DFT results

According to GAM, KIn2GaI4 [P2/m] has a formation energy of -0.84 eV per atom.

According to DFT-LDA, beta-brass (CuZn) (ε_biax = -0.75% in the (111) plane) has a lowest optical phonon at the zone centre (negative if imaginary) of 233.9 cm⁻¹.

At the r2SCAN meta-GGA level, W₃Si₅C₈ [#156] shows a volume of 11.3 Å³ per atom.

At the CHGNet 0.3.0 (machine-learned potential) level, Np₂Pd₂In [#127] (remark: not the ground state; doubtful: it relaxed to a cell whose proportions differ from the given one's by over 8%) shows a volume of 22.7 Å³ per atom.

At the WC level, Fe₃Al₂Sn [#164] shows a magnetic moment of 0.15 μB per atom.

According to r2SCAN meta-GGA, Al₅N₂P₂Sb [#119] has a lattice constant a of 3.577 Å, a lattice constant c of 26.42 Å, a density of 3.406 g/cm³ and a mean distance to the nearest neighbour of 2.144 Å.

According to DFT-LDA, Pb9Sb8S21 [C2/c] has a calculated band gap of 1.47 eV. As measured, it has a band gap of 1.5 eV (powder, diffuse reflectance absorption edge).

According to r2SCAN+D3(BJ), W₂MoGe₆ [#21] has a volume of 14.8 Å³ per atom.